{"compound": "orthorhombic Pb2SiO4", "space_group": "Pnma", "system": "at 7.5 GPa", "method": "r2SCAN meta-GGA", "mean atomic volume [A^3/atom]": 13.8, "observed": "Pb2SiO4 (C2) at ambient pressure: volume = 16.01 Å³/atom (diffraction)"}
{"compound": "Fe6AlSi", "space_group": "P-6m2", "method": "DFT (PBEsol)", "magnetic moment [μB per atom]": 1.48, "observed": "Fe3Al0.5Si0.5 (alloy, Fm-3m): saturation moment per atom = 1.18 μB (spontaneous magnetisation at 300 K, vibrating sample magnetometer)"}
{"compound": "C18H14N2S4", "space_group": "P21/c", "system": "+1% biaxial strain in the (100) plane, other dimensions held", "method": "r2SCAN+D3(BJ)", "remark": "doubtful", "CBM effective mass [m0]": 3.47}
{"compound": "monoclinic MgZnZr2P4O16", "space_group": "C2/m", "method": "SevenNet-0 (machine-learned potential)", "bulk modulus B0 [GPa]": 58}
{"compound": "orthorhombic CoNi3Si8", "space_group": "Cmmm", "system": "+2.25% biaxial strain in the (010) plane", "method": "vdW-DF", "DOS within ~0.4 eV of EF [states/eV per atom]": 0.260, "total energy per atom referenced to zero strain [meV atom⁻¹]": 6.194, "mean in-plane normal stress in the tension-positive convention [GPa]": 3.158}
{"compound": "monoclinic Ca2ScAgS4", "space_group": "P2/m", "system": "+1.2% uniaxial strain along [100]", "method": "r2SCAN meta-GGA", "remark": "doubtful", "CBM effective mass [m0]": 0.62}
{"compound": "hexagonal RaO", "space_group": "P63/mmc", "method": "GAM", "mean atomic volume [A^3/atom]": 24.1}
{"compound": "triclinic Ag2CdZn3Ga2S8", "space_group": "P1", "system": "-1.5% uniaxial strain along [010]", "method": "r2SCAN meta-GGA", "mean atomic volume [A^3/atom]": 21.1}
{"compound": "Ge3ZrO8", "space_group": "P-42m", "method": "r2SCAN meta-GGA", "lowest zone-center optical phonon frequency (negative if imaginary) [cm-1]": -197.4, "one-third of the trace of the high-frequency dielectric tensor": 4.565, "directionally averaged long-wavelength refractive index": 2.137}
{"compound": "rhombohedral Cd2HfTiO6", "space_group": "R3", "system": "+3% uniaxial strain along [0001], other dimensions held", "method": "HSE06 hybrid DFT", "theoretical energy gap [eV]": 4.42}
{"compound": "trigonal Sn3S3Se2Te", "space_group": "P3m1", "system": "-1.6% biaxial strain in the (0001) plane", "method": "r2SCAN+D3(BJ)", "theoretical energy gap [eV]": 0.00}
{"compound": "tetragonal La4Pb2O", "space_group": "I4/mmm", "system": "-1.2% uniaxial strain along [100]", "method": "PET-OMat-S (machine-learned potential)", "total energy per atom referenced to zero strain [meV atom⁻¹]": 0.916, "axial stress under uniaxial loading (tensile positive) [GPa]": -0.811}
{"compound": "full-Heusler YPd2Bi", "method": "DFT (PBEsol)", "mean atomic volume [A^3/atom]": 19.9}
{"compound": "orthorhombic TaCo", "space_group": "Pnma", "method": "r2SCAN meta-GGA", "unit-cell edge length a [Å]": 5.614, "b-axis lattice constant [Å]": 3.992, "cell parameter along the c axis [Å]": 5.024, "density [g/cm^3]": 14.15, "average distance from each atom to its closest neighbor [Å]": 2.512}
{"compound": "orthorhombic BaSr2RhO5", "space_group": "Immm", "method": "OFR2", "remark": "doubtful: the average over energy may be far from the value at the Fermi level itself, and can even change the other way", "DOS within ~0.2 eV of EF [states/eV per atom]": 0.451}
{"compound": "SnPt2S4Se2", "space_group": "P3m1", "method": "HSE06+D3", "unit-cell edge length a [Å]": 3.619, "cell parameter along the c axis [Å]": 16.69, "density [g/cm^3]": 6.974, "average distance from each atom to its closest neighbor [Å]": 2.466, "minimum first-shell distance around Sn [Å]": 2.551, "longest Sn bond length in the first coordination shell [Å]": 2.646}
{"compound": "monoclinic Y2Sn3Si2", "space_group": "C2/m", "method": "r2SCAN meta-GGA", "DOS within ~0.2 eV of EF [states/eV per atom]": 0.432, "Voigt–Reuss–Hill shear modulus [GPa]": 22.00, "modulus of elasticity (Hill average) [GPa]": 59.06, "ν (Hill average)": 0.342, "longitudinal wave velocity of the polycrystalline aggregate [km/s]": 3.921, "transverse acoustic velocity vT in polycrystalline form [km/s]": 1.921}
{"compound": "tetragonal Zr4MoN4", "space_group": "I4/m", "system": "+1.5% biaxial strain in the (001) plane, other dimensions held", "method": "r2SCAN meta-GGA", "DOS within ~0.2 eV of EF [states/eV per atom]": 0.245, "total energy per atom referenced to zero strain [meV atom⁻¹]": 10.31, "mean in-plane normal stress in the tension-positive convention [GPa]": 8.495}
{"compound": "orthorhombic Nb3HfO8", "space_group": "Pmmm", "method": "r2SCAN meta-GGA", "unit-cell edge length a [Å]": 3.020, "b-axis lattice constant [Å]": 6.865, "cell parameter along the c axis [Å]": 6.941, "density [g/cm^3]": 6.752, "average distance from each atom to its closest neighbor [Å]": 2.031, "minimum first-shell distance around Hf [Å]": 2.054}
{"compound": "orthorhombic V3CAs", "space_group": "Cmcm", "method": "r2SCAN meta-GGA", "unit-cell edge length a [Å]": 3.134, "b-axis lattice constant [Å]": 10.02, "cell parameter along the c axis [Å]": 7.631, "density [g/cm^3]": 6.645, "average distance from each atom to its closest neighbor [Å]": 2.110, "observed": "a = 3.128, b = 10.14, c = 7.699 Å (diffraction, on the paper's own axes)"}
{"compound": "rock salt InP", "space_group": "Fm-3m", "system": "-1.5% biaxial strain in the (001) plane", "method": "r2SCAN meta-GGA", "mean atomic volume [A^3/atom]": 20.3, "observed": "unstrained InP (F-43m): volume = 25.41 Å³/atom (diffraction)"}
{"compound": "monoclinic H8Co3P2O12", "space_group": "P21/c", "method": "r2SCAN meta-GGA", "lowest zone-center optical phonon frequency (negative if imaginary) [cm-1]": 75.61}
{"compound": "La4Zn4Al3In", "space_group": "Pm", "system": "-1.5% uniaxial strain along [100]", "method": "r2SCAN meta-GGA", "unit-cell edge length a [Å]": 7.635, "b-axis lattice constant [Å]": 4.706, "cell parameter along the c axis [Å]": 7.857, "density [g/cm^3]": 5.959, "average distance from each atom to its closest neighbor [Å]": 2.847, "minimum first-shell distance around In [Å]": 2.741}
{"compound": "CdTiN2", "space_group": "Pna21", "method": "r2SCAN meta-GGA", "theoretical energy gap [eV]": 2.37}
{"compound": "trigonal Ga7AlTe3Se5", "space_group": "P3m1", "system": "at 4 GPa", "method": "HSE06+D3", "theoretical direct gap Eg,dir [eV]": 1.423}
{"compound": "monoclinic Fe2PdPt6", "space_group": "C2/m", "method": "PBEsol+DMFT", "largest long-lived d-shell local moment in the paramagnetic state [μB]": 2.800, "largest instantaneous d-shell magnetic moment [μB]": 2.966}
{"compound": "Ag2In4BiSbSe4", "space_group": "C222", "method": "DFT (PBEsol)", "E_form [eV per atom]": -0.20}
{"compound": "rhombohedral In3Ga4P3Sb4", "space_group": "R3m", "system": "at 4 GPa", "method": "r2SCAN meta-GGA", "unit-cell edge length a [Å]": 4.168, "cell parameter along the c axis [Å]": 72.42, "density [g/cm^3]": 5.501, "average distance from each atom to its closest neighbor [Å]": 2.510, "minimum first-shell distance around Ga [Å]": 2.329, "longest Ga bond length in the first coordination shell [Å]": 2.609}
{"compound": "triclinic C10H5ClO3", "space_group": "P-1", "system": "at 4 GPa", "method": "optB88-vdW", "theoretical energy gap [eV]": 2.12}
{"compound": "tetragonal ScPt2Cd", "space_group": "P4/mmm", "method": "DFT (PBEsol)", "E_form [eV per atom]": -0.78}
{"compound": "monoclinic MgHg2S3", "space_group": "Cc", "system": "+1.2% uniaxial strain along [010]", "method": "HSE06 hybrid DFT", "longest S bond length in the first coordination shell [Å]": 2.571, "average strain perpendicular to the loading direction [%]": -0.418}
{"compound": "monoclinic YMn3Al9", "space_group": "C2/m", "method": "HISS", "theoretical energy gap [eV]": 0.00}